Task: estimate the DFT (r2SCAN) result for the Cr_V defect (next to 2 Ru and 6 V) in tetragonal V8Ru (I4/mmm) (on 1 of 24 sublattice sites).
Answer: ΔE_sub 0.41 eV

Task: estimate the HLE17 result for the (100) surface of Ag2TeI4 (I4/m) (12.0 Å film).
Answer: ionization potential (IP) 7.47 eV

Task: estimate the hybrid DFT (HSE06) result for the Ti_Mo defect (site 1 of 8) in triclinic Ta3WMo8 (P1) (on 1 of 16 sublattice sites).
Answer: N(E) within ~0.4 eV of EF 0.410 states/eV per atom

Q: What does hybrid DFT (HSE06) give for a (10-10) film of Sc3Pt2 (about 12 Å thick, with Ag for the outermost Pt)?
A: The work function Φ is 3.81 eV.

Task: estimate the DFT (r2SCAN) result for the Na_Ca defect in cubic CaAgCu4 (F-43m) (on 1 of 4 sublattice sites).
Answer: ΔE_sub 1.05 eV

Task: estimate the DFT-LDA result for tetragonal GaAl2N3 (I-4m2) (remark: doubtful: it includes the strain energy of another functional's geometry).
Answer: E_f -1.35 eV/atom

Task: estimate the r2SCAN+rVV10 result for a (100)-oriented tetragonal LaRhNiSnSb surface (P4/nmm) (4.4 Å slab) (remark: doubtful: it includes the strain energy of another functional's geometry).
Answer: surface energy γ 1.20 J m-2

Task: estimate the PBE0 result for the V_O⁰ defect (site 4 of 14) in α-Y2Si2O7 (44-site supercell).
Answer: calculated largest gap near EF 4.775 eV and calculated energy gap between occupied and unoccupied states 4.775 eV

Task: estimate the PET-MAD-S 1.6 (machine-learned potential) result for a (11-20)-oriented trigonal Au2Cu2Sn3Bi surface (P3m1) (4.3 Å slab).
Answer: surface energy γ 0.66 J m-2

Task: estimate the DFT (r2SCAN) result for tetragonal BeOsSi (I4mm).
Answer: E_f -0.52 eV/atom

Q: What does hybrid DFT (HSE06) give for the Pb_Ge defect (site 1 of 2) in tetragonal Y8Ge5Te (I-4) (on 1 of 10 sublattice sites)?
A: The N(E) within ~0.4 eV of EF is 0.618 states/eV per atom.

Q: What does rMS-RPBEl give for trigonal TiPt2S2Se4 (P-3m1)?
A: The N(E) within ~0.4 eV of EF is 0.305 states/eV per atom.

Q: What does EAM (force field) give for tetragonal Ti5Pt4Pd (P4/mmm)?
A: The lowest q = 0 optical phonon frequency ν_opt (minus sign if imaginary) is 33.60 cm-1.

Q: What does PET-OMat-S (machine-learned potential) give for the V_Ru⁰ defect in rhombohedral Zr6RuIn (R-3) (vs. pure elements, 32 atoms/cell)?
A: The defect formation enthalpy ΔHf is 2.54 eV.

Task: estimate the hybrid DFT (HSE06) result for trigonal NiAu2Sb6 (P-31m).
Answer: calculated E_gap 0.00 eV

Task: estimate the r2SCAN+SOC result for a neutral Li interstitial in Ag2CuInS4 (I-4) (32-atom cell).
Answer: N(E) within ~0.4 eV of EF 0.588 states/eV per atom

Q: What does r2SCAN+D3(BJ) give for a (010)-oriented monoclinic CuCd2InSe4 surface (Cm) (10.5 Å slab)?
A: The electron affinity χ is 4.28 eV.

Q: What does rVV10 give for the N_S defect (6-fold site) in rhombohedral PbSnS2 (R3m) (on 1 of 14 sublattice sites)?
A: The ΔE_sub is 3.23 eV.

Task: estimate the HISS+SOC result for MgCd2Se3 (C2/m).
Answer: calculated smallest direct gap 1.200 eV

Task: estimate the HSE06+D3 result for CuP2BiSe6 (R-3).
Answer: volume per atom 25.7 Å^3/atom
Experimentally, CuP2BiSe6 (P-31c) has a volume of 24.57 Å³/atom (293 K, diffraction).

Q: What does BEEF-vdW give for a (10-10)-oriented hexagonal Nb2CuZn3 surface (P63/mmc) (13.0 Å slab)?
A: The work function Φ is 4.03 eV.

Q: What does DFT (r2SCAN) give for the Ag_Cu⁰ defect in triclinic AgCuS6 (P-1) (vs. pure elements, 32 atoms/cell) (remark: doubtful: it includes the strain energy of another functional's geometry)?
A: The defect formation enthalpy ΔHf is 0.45 eV.

Q: What does r2SCAN+D3(BJ) give for the V_F⁰ defect (site 2 of 3) in monoclinic BaTiF5 (C2/c) (42-site supercell)?
A: The net spin magnetization integrated over the cell is 7 μB and the largest atomic spin magnetic moment is 1.215 μB.

Q: What does DFT (PBEsol) give for the (0001) surface of Ni3Au2In2 (R-3m) (6.7 Å film)?
A: The calculated E_gap is 0.00 eV.